First-principles data

Crystal  Symmetry  Functional  Remark  Volume [Å³ per atom]  measured
ordered La2Hf0.5Ti1.5O7  R-3m, rhombohedral  DFT-PBE  -  13.4  -
NiPtGe2  Pmc21, orthorhombic  DFT-PBE  -  15.3  -
ordered Al0.5Ga0.5I3O9  P3, trigonal  SevenNet-l3i5 (machine-learned potential)  -  15.1  -
ordered HgAl1.5In0.5Se4  C2, monoclinic  PW91  -  27.7  -
Al4Ba  I4/mmm, tetragonal  PET-OMAD-S (machine-learned potential)  -  22.9  -
hafnium(IV) carbide  P63mc, hexagonal  DFT-PBEsol  -  14.2  -
WSiGe  Pmmn, orthorhombic  PET-MAD-S 1.6 (machine-learned potential)  -  14.2  -
zincblende Si0.5Ge0.5  -  DFT (LDA)  -  21.1  -
SnTiO4  P63mc, hexagonal  DFT-PBEsol  -  26.6  -
BaGe3  P63/mmc, hexagonal  DFT (LDA)  doubtful: the k-mesh, or the interpolation on it, may be too coarse  24.1  -
Ti2FeCo  P4/mmm  EAM (force field)  -  14.1  -
ordered ZnSnSb0.25P1.75  P1, triclinic  MACE-MPA-0+D3(BJ) (machine-learned potential)  -  23.5  -
arsenious sulfide  P21/c, monoclinic  MACE-MPA-0+D3(BJ) (machine-learned potential)  -  22.5  volume 23.38 Å³/atom (diffraction)
NaLiTa2O6  R32  DFT-PBEsol  -  11.3  -
ordered Hf0.4Zr0.6N  Immm, orthorhombic  revPBE  -  12.2  -
HgPtPdTe3  C2/m, monoclinic  PW91  -  25.6  -
half-Heusler CoTaSb  -  PET-OMat-S (machine-learned potential)  -  17.7  -
ordered Sc0.8Al0.1Ga0.1N  P-1, triclinic  DFT-PBE  -  11.1  -
ordered Sc0.5In0.25Ga0.25N  P21/m, monoclinic  DFT-PBEsol  -  11.1  -
zirconium(IV) oxide  Pca21, orthorhombic  DFT-PBEsol  -  11.2  volume 11.28 Å³/atom (diffraction)
AlSc5N6  P31m, trigonal  PET-OMAD-S (machine-learned potential)  -  12.6  -
Rh3Ag  Pm-3m, cubic  DFT-PBEsol  -  14.3  -
In6Se5S  Cm, monoclinic  rev-vdW-DF2  -  29.3  -
B4N3P  Cm, monoclinic  PET-OMat-S (machine-learned potential)  -  7.3  -